[DFT-r2SCAN] orthorhombic chromium disilicide in Fddd, no. 70: bulk elastic modulus = 216 GPa; vs experiment: CrSi2 (P6222): bulk modulus = 172 GPa (single crystal)
[r²SCAN+U] rhombohedral NiO3Pr: bulk elastic modulus = 180 GPa